Within revPBE, a (1 0 0)-oriented MnP-type nickel monosilicide surface (#62) (d_slab = 5.1 Å) is found to have a density of states within about 0.2 eV of the Fermi energy of 0.737 states/eV per atom. a (10-10)-oriented Mo3CrN4 surface (#164) (d_slab = 4.9 Å) was studied in DFT (LDA) (remark: doubtful: it includes the strain energy of another functional's geometry), where its surface formation energy equals 2.14 J/m2. The neutral V_Ge defect (site 3 of 5) in ordered Si0.5Ge0.5 (#8) (Si-rich case, periodic cell with 30 atoms) was studied in DFT-PBE (remark: doubtful: it includes the strain energy of another functional's geometry), where its defect formation energy equals 3.08 eV. Within rev-vdW-DF2, a neutral Pt-on-S antisite in Pt3S2Se4 (C2/m) (27-atom cell, from the pure elements) is found to have a defect formation energy of 0.92 eV. The (100) surface of IrSbS (Pmn21) (9.6 Å film) was studied in revPBE, where its work function Φ equals 4.79 eV. Within DFT-PBEsol, MnFe2Ni3 (P2/m) is found to have an average volume per atom of 10.8 Å^3/atom. a (1 1 0)-oriented CsCl-type TiRu surface (d_slab = 8.7 Å) was studied in DFT-PBEsol, where its density of states within about 0.2 eV of the Fermi energy equals 0.723 states/eV per atom. Within DFT-r2SCAN, a neutral Mg vacancy (site 1 of 3) in MgZnO2 (P3m1) (48-atom cell) is found to have an average outward displacement of the defect's nearest neighbors of 0.135 Å and a maximum host-atom displacement of 0.165 Å. a (1 0 0)-oriented MoFeP surface (#62) (d_slab = 11.7 Å) was studied in DFT-PBEsol (remark: doubtful), where its computed energy gap equals 0.00 eV. Within PET-MAD-S 1.6 (machine-learned potential), ordered In0.5Ga0.5N (#156) is found to have a ΔE_f of -0.32 eV atom⁻¹. a (1 1 0)-oriented alpha-LiFeO2-type lithium indium oxide surface (d_slab = 6.1 Å) was studied in TPSS, where its electron affinity equals 3.60 eV. Within DFT-PBEsol, La4SO3Te2 (#21) (remark: doubtful) is found to have an electron band mass of 0.54 m_0. Within DFT-PBE, the neutral H_i defect in germanium (#166) (+2% biaxial strain in the (111) plane, 32-atom supercell) is found to have a maximum host-atom displacement of 0.440 Å. Within DFT-PBE, the P_As defect (site 2 of 3) in Ga2Al2As3Bi (#6) (site fraction 1/12) is found to have a substitution energy of -0.03 eV. The neutral Ti_i defect in ordered Zr0.25Ti0.75O2 (#6) (24-atom simulation cell) was studied in DFT-r2SCAN, where its net spin magnetization integrated over the cell equals 2 Bohr magnetons. The Pt_Au defect in AuInTe2 (#160) (site fraction 1/7) was studied in DFT-PBEsol, where its substitution energy equals -0.03 eV. Within MACE-MPA-0 (machine-learned potential), Co3RuSi8 (#221) is found to have a ΔE_f of -0.43 eV atom⁻¹. ordered SnS1.25Se0.75 (#8) was studied in DFT-PBEsol, where its a-axis lattice constant equals 12.84 Å, its b lattice parameter equals 7.423 Å and its c lattice constant equals 7.475 Å. The neutral Si_i defect in LaRuSi (#129) (24 atoms per supercell, pure elements as reference) was studied in DFT-r2SCAN (remark: doubtful: it includes the strain energy of another functional's geometry), where its defect formation energy equals 1.46 eV. Within revPBE+D3, the (11-20) surface of InAlAsSb (R3m) (4.3 Å film) is found to have an electron affinity of 3.31 eV. a (11-20)-oriented CuPt-ordered In0.5Ga0.5As surface (#160) (d_slab = 10.4 Å) was studied in DFT-r2SCAN, where its electron affinity equals 4.07 eV. The C_N defect (site 1 of 3) in ordered Hf0.25Ti1.75N (#38) (site fraction 1/8) was studied in DFT-PBEsol, where its substitution energy equals 2.10 eV. La3Rh3Sn2Sb (#38) was studied in MACE-MPA-0 (machine-learned potential), where its VRH shear modulus G equals 35.77 GPa, its Young's modulus E in the Hill approximation equals 94.92 GPa, its maximum zone-centre vibrational frequency of the computational cell equals 176.6 cm⁻¹, its energy relative to the composition-weighted average of LaRhSn and LaRhSb in their P-62m forms equals -6.522 meV/atom, its Hill-averaged Poisson ratio equals 0.327 and its longitudinal sound speed in the polycrystalline material equals 4.022 km/s. Within DFT-PBE, a (1 1 0)-oriented AgCuZn2 surface (#123) (d_slab = 6.4 Å) is found to have a surface formation energy of 0.96 J/m2. Si3CSn2 (P3m1) was studied in LAK, where its density of states within about 0.4 eV of the Fermi energy equals 0.076 states/eV per atom. Within PET-OMAD-S (machine-learned potential), the neutral V_N defect (next to 2 Nb and 4 Ti) in TiNbCN (#2) (32 atoms per supercell, pure elements as reference) is found to have a defect formation energy of 2.44 eV. Within PBE+D3(BJ), the neutral V_O defect (next to 2 Ge and 1 Si) in ordered Ge0.5Si0.5O2 (#65) (24 atoms per supercell, pure elements as reference) (remark: doubtful: it includes the strain energy of another functional's geometry) is found to have a defect formation energy of 4.41 eV. Ni3Au2Ag3Sn4 (#10) was studied in PW91, where its density of states within about 0.4 eV of the Fermi energy equals 0.403 states/eV per atom. a (1 1 1)-oriented indium surface (#229) (d_slab = 15.1 Å) was studied in DFT-PBEsol, where its computed energy gap equals 0.00 eV. When bulk In (I4/mmm) is measured, the band gap is 0 eV (a metal, no gap). A 2D sheet of Bi2InSbTe6 (#8) (1 monolayer) was studied in DFT (LDA) (remark: doubtful), where its ionization potential equals 5.31 eV. a (11-20)-oriented barium disilicide surface (#191) (d_slab = 4.1 Å) was studied in PBE+D3, where its work function Φ equals 3.34 eV. The neutral Pt_Li defect in LiPtF6 (#148) (32 atoms per supercell, pure elements as reference) was studied in PET-MAD-S 1.6 (machine-learned potential), where its defect formation energy equals 3.12 eV.